[DFT-PBEsol] Au4CuIn (space group P3m1): theoretical density = 15.78 g/cm^3, a-axis length = 2.946 Å
[PET-OMAD-S (machine-learned potential)] Pb2CdSnS4 (space group Pmm2): heat of formation = -0.52 eV atom⁻¹
[PET-OMAD-S (machine-learned potential)] Mg4VPAs6 (space group Cm): heat of formation = -0.18 eV atom⁻¹
[DFT-PBEsol] CaZnLaAg (space group P4mm): heat of formation = -0.25 eV atom⁻¹
[hybrid DFT (HSE06)] B2 LuZn (space group Pm-3m): density of states within about 0.2 eV of the Fermi energy = 0.536 states/eV per atom, Fermi velocity averaged over the Fermi surface = 6.485 10⁵ m/s
[PBEsol+SOC] W2MoCr (space group Fm-3m), on the lattice of V2MoCr: density of states within about 0.2 eV of the Fermi energy = 0.449 states/eV per atom, maximum site-projected spin moment = 0.000 μB
[DFT-PBEsol] Nb3B4 (space group Immm), -2.4% biaxial strain in the (100) plane: atomic volume = 9.9 Å3/atom [lab value: unstrained Nb3B4 (Immm): volume 10.97 Å³/atom (diffraction)]
[WC] V4ZnCuC2 (space group P-6m2): atomic volume = 11.5 Å3/atom
[DFT (LDA)] W2AlInO8 (space group Cm) (remark: doubtful: it includes the strain energy of another functional's geometry): alloy formation enthalpy from the C2/m parent compounds WAlO4 and WInO4 = 15.80 meV atom⁻¹
[HSE06+D3] Hf2PtS6 (space group P-3m1), +1% uniaxial strain along [11-20]: a-axis length = 3.584 Å, cell parameter along the c axis = 17.27 Å, theoretical density = 6.398 g/cm^3, ⟨d_NN⟩ = 2.475 Å, shortest S–neighbor distance in the first coordination shell = 2.381 Å, largest S–ligand distance in the first coordination shell = 2.531 Å
[PET-OMAD-S (machine-learned potential)] ZnTeO4 (space group P2/c): B_0 = 134 GPa
[DFT-PBEsol] ZrTiGe (space group I4/mmm): B_0 = 137 GPa
[RS-DDH] wolframite indium niobate: calculated electronic band gap = 5.21 eV
[PET-OMat-S (machine-learned potential)] δ-Al3Ni2 (space group P-3m1): atomic volume = 13.8 Å3/atom
[GW (G0W0 from HSE06)] NbRhSn half-Heusler, +1.5% uniaxial deformation along [111], cell otherwise fixed: calculated electronic band gap = 1.01 eV
[SOGGA] WZnAl2 (space group I-4m2): atomic volume = 14.3 Å3/atom
[DFT (LDA)] HfFeIrIn (space group F-43m): atomic volume = 15.3 Å3/atom
[AM05] Ta5Al (space group Cmmm): calculated electronic band gap = 0.00 eV
[GW (G0W0 from r2SCAN)] beta-cristobalite-type germania (space group I-42d), under biaxial strain of +3% in the (001) plane: calculated electronic band gap = 6.85 eV [lab value: unstrained GeO2 (rutile, P42/mnm): band gap 4.68 eV (10 K, optical absorption)]
[PET-OMAD-S (machine-learned potential)] PdSn2 (space group Fm-3m): B_0 = 87 GPa
[OFR2] YV2Ge2 (space group I4/mmm): heat of formation = -0.59 eV atom⁻¹
[r2SCAN+SOC] MnSeF (space group P3m1), under +2.25% shear between [11-20] and [1-100]: density of states within about 0.2 eV of the Fermi energy = 0.327 states/eV per atom, maximum site-projected spin moment = 4.131 μB, max. abs. orbital moment on a single atom = 0.012 μB
[r2SCAN+D3(BJ)] Cs2K2OAt2 (space group I4/mmm), at the lattice parameters of Cs2Rb2OAt2: lowest zone-center optical phonon frequency (negative if imaginary) = 26.98 1/cm, one-third of the trace of the high-frequency dielectric tensor = 3.026, n_avg (long-wavelength limit, mean over directions) = 1.740
[hybrid DFT (HSE06)] LiScCuAl (space group F-43m): lowest zone-center optical phonon frequency (negative if imaginary) = 193.5 1/cm